RbMnAs [P4/nmm, tetragonal], temp. 300 K / r2SCAN+rVV10 / median MFP of heat-carrying phonons 31 nm / median phonon group velocity (heat-carrying modes) 1.9 km/s / median lifetime of heat-carrying phonons 14 ps
Ba3Bi2Te2S4 [R-3m, rhombohedral] / r2SCAN and r2SCAN+rVV10 / low-frequency dielectric constant 33
Sm3FeAlS7 [P63, hexagonal] / r2SCAN / constant-volume specific heat (Cv, 298 K) 0.358 J g⁻¹ K⁻¹
CrSO4·3H2O [Cc, monoclinic] / r2SCAN+U and HSE06 / ε_∞ 2.43 / ε_ion 3.38 / refractive index 1.56 / birefringence δ 0.037 / electronic zero-frequency reflectivity R(0) 0.047 / electronic polarizability volume 10.7 Å³ per formula unit
La6WO12 [R-3, rhombohedral], holes / r2SCAN with spin–orbit coupling (remark: The holes are so heavy that they may hop rather than move in bands, which the calculation assumes) / Seebeck coefficient (1e+18 cm⁻³ doping, 900 K) 853 uV/K / Seebeck coefficient (1e+19 cm⁻³ doping, 900 K) 654 uV/K / Seebeck coefficient (1e+20 cm⁻³ doping, 900 K) 456 uV/K / Seebeck coefficient (1e+21 cm⁻³ doping, 900 K) 256 uV/K
Sr4Cu2O7 [P21/c, monoclinic] / r2SCAN / maximum phonon wavenumber 701 cm^-1 / frequency of the highest longitudinal optical (LO) mode at the Γ point 701 cm^-1 / average phonon frequency 286 cm^-1 / Θ_D from the first moment of the phonon DOS 548 K / widest phononic band gap 18 cm^-1 / vibrational energy at 0 K 53.2 meV atom⁻¹
SrAg2SiSe4 [I222, orthorhombic] / r2SCAN+rVV10 / constant-volume specific heat (Cv, 298 K) 0.290 J g⁻¹ K⁻¹
La4Ni3O10 [I4/mmm, tetragonal] / r2SCAN+U / cell volume per atom 12 Å³ per atom; vs measured: La4Ni3O10 (Cmce): volume 12.16 Å³/atom (diffraction)